DFT results

Q: What does TASK give for RbMg4P3 in P4/mmm?
A: The theoretical band gap is 2.36 eV.

Task: estimate the PBEsol result for SrAgAsO4 in Cmcm.
Answer: one-third of the trace of the high-frequency dielectric tensor 3.825 and zero-frequency electronic refractive index (directional average) 1.956

Q: What does PBEsol give for KAgMgSeS in P-1?
A: The lowest q = 0 optical phonon frequency ν_opt (minus sign if imaginary) is 32.32 cm-1, the one-third of the trace of the high-frequency dielectric tensor is 4.821 and the zero-frequency electronic refractive index (directional average) is 2.196.

Task: estimate the rMS-RPBEl result for Cu₄TiMg in Cmmm.
Answer: mean density of states in a window of roughly ±0.2 eV centred on EF 0.422 states/eV per atom

Task: estimate the SOGGA11 result for W2IrNi in Pmm2.
Answer: K0 282 GPa

Q: What does r2SCAN+rVV10 give for ZrRuBr6 in P31m (remark: doubtful)?
A: The reciprocal of the direction-averaged inverse hole effective mass is 7.212 m_e.

Q: What does PBEsol+D3(BJ) give for vacancy-ordered double perovskite cesium tellurium bromide?
A: The volume per atom is 31.7 Å³/atom.
In experiments on it, the volume is 35.71 Å³/atom (diffraction).

Q: What does PBEsol give for NiTaSi in F4̄3m?
A: The heat of formation is -0.38 eV/atom.